Simulation summary

crystal & space group & experimental value & functional & volume per atom [A^3/atom] \\
\hline
wolframite indium tantalate & P2/c & volume 11.98 Å³/atom (diffraction) & optB86b-vdW & 12.2 \\
PbReO4Cl & Pmn2_1 & volume 17.10 Å³/atom (173 K, diffraction) & r2SCAN+rVV10 & 16.6 \\